First-principles data

Formula  Symmetry  Case  lab value  Method  Remark  Mean atomic volume [A^3/atom]
TiTaNbC3  P3m1  +0.75% biaxial strain in the (10-10) plane  -  LDA  -  10.6
SnSiS4  F-43m  -  -  GGA-PBE  -  50.2
wurtzite GaAs  -  -  GaAs (F-43m): volume = 22.59 Å³/atom (diffraction)  PET-OMAD-S (machine-learned potential)  -  22.7
zinc-blende CdSe  F-43m  -  CdSe (P63mc): volume = 28.05 Å³/atom (diffraction)  RPBE  -  30.6
sylvite (KCl)  -  -  volume = 31.15 Å³/atom (diffraction)  GGA-PBE  -  32.5
MnPtAlSn  F-43m  -  -  GGA-PBE  -  17.4
Sb2O3  P-3m1  -  Sb2O3 (Fd-3m): volume = 17.34 Å³/atom (diffraction)  PW91  -  14.8
SnSiGe2  C2/m  -  -  PET-OMat-S (machine-learned potential)  -  25.7
Mn3Ni3SbP2  P-6  +2.4% biaxial strain in the (0001) plane  -  MACE-MPA-0 (machine-learned potential)  -  13.1
Al8NAs4Sb3  P3m1  at 0.5 GPa  -  GGA-PBEsol  -  23.3
AuTe2I  Pmma  +2.4% biaxial strain in the (001) plane  unstrained AuTe2I (Pmma): volume = 30.24 Å³/atom (diffraction)  r²SCAN  -  32.8
Ga7Te10  R32  -1.2% uniaxial strain along [1-100]  unstrained Ga7Te10 (R32): volume = 31.10 Å³/atom (diffraction)  r²SCAN  -  32.3
TiS2  P-3m1  +3% biaxial strain in the (0001) plane  unstrained TiS2 (P-3m1): volume = 19.14 Å³/atom (diffraction)  GFN1-xTB (tight binding)  doubtful: it relaxed to a cell whose proportions differ from the given one's by over 8%  18.0
Ca2LaNbO6  P4/mmm  -  -  GGA-PBE  -  16.0
MnCoB2  Pmn2_1  +2.4% uniaxial strain along [001]  -  CHGNet 0.3.0 (machine-learned potential)  -  8.1
AsI3  R-3  at 2 GPa  AsI3 (R-3) at ambient pressure: volume = 40.19 Å³/atom (diffraction)  rev-vdW-DF2  -  33.4
YCrO3  R-3c  -1% biaxial strain in the (0001) plane  -  PET-OMat-S (machine-learned potential)  -  11.4
Ge2Ga2S5  P-3m1  -  -  LDA  -  18.2
Ag4In  P-6m2  -  -  PET-OMat-S (machine-learned potential)  -  19.2
PtPd3Ge2Si2  Pm  at 6 GPa  -  r²SCAN  -  15.0
HfVN2  P-6m2  -1.2% biaxial strain in the (0001) plane  -  PET-OMat-S (machine-learned potential)  -  10.0
rock-salt CsF  Fm-3m  -  volume = 27.11 Å³/atom (diffraction)  r²SCAN  -  27.2
LuScAl2O6  P4/mmm  -  -  SevenNet-0 (machine-learned potential)  -  9.9
Ti2P2As3I3  Cm  +1.5% uniaxial strain along [010]  -  PBE+D3(BJ)  -  24.4
GeZrO4  P-4m2  -  GeZrO4 (I41/a): volume = 10.41 Å³/atom (diffraction)  GGA-PBEsol  -  10.5
TaAs  I4_1md  +1% biaxial strain in the (001) plane  -  MACE-MPA-0 (machine-learned potential)  -  17.7
orthorhombic MgSiN2  Pna2_1  +1.2% biaxial strain in the (010) plane  -  PET-OMat-S (machine-learned potential)  -  11.0
CsW2O6  Fd-3m  -  -  PET-OMat-S (machine-learned potential)  -  16.1
In4Te2SeS  P3m1  -  -  PBE+D3(BJ)  -  31.4
Pt2Pd2GeSi3  Pm  -  -  PET-OMat-S (machine-learned potential)  -  15.6
antiperovskite Fe3NiN  -  at 6 GPa  -  GGA-PBEsol  -  9.8
Sb4NI  P3m1  -  -  LDA  -  25.4